First-principles data

When zinc blende YN is calculated with r²SCAN+rVV10, the Hill-averaged shear modulus GH is 32.98 GPa, the VRH Young's modulus is 90.65 GPa, the energy relative to the rock-salt phase is 328.6 meV atom⁻¹, the Poisson's ratio (Voigt–Reuss–Hill average) is 0.374 and the vL (polycrystal) is 5.909 km s⁻¹.
We ran r²SCAN+rVV10 on CuAu-ordered GaAlAs2 (P-4m2) and found that its calculated energy band gap is 1.45 eV.
We ran r²SCAN+D3(BJ) on ordered MoS1.75Se0.25 (No. 8) (-1.6% biaxial strain in the (100) plane) and found that its strain energy per atom is 8.820 meV atom⁻¹ and its direction-averaged in-plane stress σip (positive for tension) is -4.772 GPa.
We ran MACE-MPA-0 (machine-learned potential) on Ni4AgCuSn2 (R-3m) and found that its lowest zone-center optical phonon frequency (negative if imaginary) is 69.98 cm^-1.
When ordered Ga0.5In0.5N (No. 166) is calculated with RPBE, the cell volume per atom is 11.6 Å³/atom.
When BeMg3O4 (No. 121) is calculated with PBEsol, the cell volume per atom is 10.5 Å³/atom.
When NaBeSb (No. 194) (-1.6% biaxial strain in the (0001) plane) is calculated with SevenNet-0+D3(BJ) (machine-learned potential) (remark: without LO-TO splitting), the highest-frequency Γ mode without LO–TO splitting is 412 cm^-1.
We ran PBEsol on ordered Ge0.5Si2.5N4 (No. 166) (+1.5% biaxial strain in the (0001) plane) and found that its strain energy per atom is 8.692 meV atom⁻¹ and its direction-averaged in-plane stress σip (positive for tension) is 10.78 GPa.
In experiments on TiO2 (anatase, I41/amd), the band gap is 3.14 eV (powder, single-beam photoacoustic spectroscopy). We ran rSCAN on pyrite-type TiO2 (Pa-3) and found that its calculated energy band gap is 1.82 eV.
We ran PBE on ordered In0.5Al0.5Sb (No. 160) and found that its B0 is 42 GPa.
When Cu3Au-type PdAu3 (+1.5% uniaxial strain along [001]) is calculated with EAM (force field), the cell volume per atom is 16.4 Å³/atom.
We ran r2SCAN on ordered Sc0.6In0.2Al0.2N (No. 8) and found that its a-axis lattice constant is 10.49 Å, its unit-cell parameter b is 3.155 Å, its lattice parameter c is 7.700 Å, its density is 5.185 g/cm3, its mean NN distance is 2.172 Å and its lattice parameter β (conventional cell) is 119.4 deg.
When PbCdSeTe (No. 160) is calculated with MACE-MPA-0 (machine-learned potential), the lowest zone-center optical phonon frequency (negative if imaginary) is 46.49 cm^-1.
We ran PBEsol on BaPbTi2O6 (Pmm2) (-0.8% biaxial strain in the (010) plane) and found that its a-axis lattice constant is 3.903 Å, its unit-cell parameter b is 7.899 Å, its lattice parameter c is 4.057 Å, its density is 7.120 g/cm3, its mean NN distance is 2.045 Å and its d_min(Pb–first shell) is 2.522 Å.
We ran PBE+D3 on InAs (+1% biaxial strain in the (001) plane) and found that its strain energy per atom is 1.138 meV atom⁻¹ and its direction-averaged in-plane stress σip (positive for tension) is 0.639 GPa.
We ran PBEsol on zinc-blende SiGe (F-43m) (+0.8% biaxial strain in the (001) plane) and found that its density is 3.899 g/cm3, its mean NN distance is 2.406 Å, its d_min(Ge–first shell) is 2.406 Å, its longest center-to-vertex distance in the Ge coordination polyhedron is 2.406 Å and its ε⊥ (normal to the (001) plane) is -0.607 %.
As measured, K2NaCrF6 (Fm-3m) has a volume of 14.17 Å³/atom (293 K, diffraction). We ran PBE on K2NaCrF6 (No. 225) and found that its cell volume per atom is 14.8 Å³/atom.
When an ultrathin sheet of ordered W0.5Mo0.5S2 is calculated with HSE06, the calculated minimum vertical band gap is 2.420 eV.
When SbB7N8 (No. 25) is calculated with PBE+D3(BJ), the density is 3.198 g/cm3, the mean NN distance is 1.509 Å, the a-axis lattice constant is 2.619 Å, the unit-cell parameter b is 12.86 Å, the lattice parameter c is 4.773 Å and the mean distance between the antimony site and the 3 closest atoms is 1.829 Å.
We ran PBE on CuCrTiSe4 (No. 46) (remark: doubtful: it includes the strain energy of another functional's geometry) and found that its heat of formation is -0.70 eV/atom.
We ran MACE-MPA-0 (machine-learned potential) on TiCo2Ga (No. 123) and found that its lowest zone-center optical phonon frequency (negative if imaginary) is 147.0 cm^-1.
When MoSeTe (No. 187) is calculated with HSE06, the calculated minimum vertical band gap is 1.066 eV.
When stannite Cu2MnSnSe4 (No. 121) is calculated with RPBE, the electronic density of states near the Fermi level (within about 0.2 eV) is 0.187 states/eV per atom, the spin polarization near the Fermi level is 10.00 % and the highest spin magnetic moment among all atomic sites is 3.969 μ_B.
We ran PBE on Ba2SrTi3O9 (No. 25) (+3% shear strain between [100] and [001]) (remark: doubtful: the cells may differ in a second way, such as a distortion that only some of them made, so their differences needn't come from the stated change) and found that its harmonic average of the effective mass of holes over crystal directions is 1.288 mₑ, its strain energy per atom is 2.213 meV atom⁻¹ and its stress in shear is 2.358 GPa.
When Li2AgAl (No. 216) is calculated with PBEsol, the lowest zone-center optical phonon frequency (negative if imaginary) is 181.3 cm^-1.
When ordered Ge0.125Si0.875 (No. 115) is calculated with GW (G₀W₀@PBE), the calculated energy band gap is 0.99 eV.
We ran PET-OMat-S (machine-learned potential) on Al7GaN4P4 (Pm) (at 4 GPa) and found that its cell volume per atom is 14.7 Å³/atom.
When Y2Sc3N5 (No. 12) (+1.5% biaxial strain in the (001) plane, other dimensions held) is calculated with PBE (remark: doubtful: the gap is so narrow that the bands may be crossed or inverted), the calculated energy band gap is 0.08 eV.
We ran PET-OMAD-S (machine-learned potential) on Cd3Zn3S5Se (No. 8) and found that its B0 is 64 GPa.
When GdNi2Si2 (I4/mmm) is calculated with PBEsol, the electronic density of states near the Fermi level (within about 0.2 eV) is 0.668 states/eV per atom, the spin polarization near the Fermi level is -11.97 % and the highest spin magnetic moment among all atomic sites is 6.812 μ_B.
We ran LDA on beta-AlCo (remark: doubtful) and found that its mean Fermi speed is 2.930 10⁵ m/s.
When SrFe2ZrO6 (No. 123) (at 4 GPa) is calculated with PBEsol, the a-axis lattice constant is 3.680 Å, the lattice parameter c is 7.410 Å, the density is 6.397 g/cm3, the mean NN distance is 1.987 Å, the d_min(Zr–first shell) is 2.412 Å and the longest center-to-vertex distance in the Zr coordination polyhedron is 2.602 Å.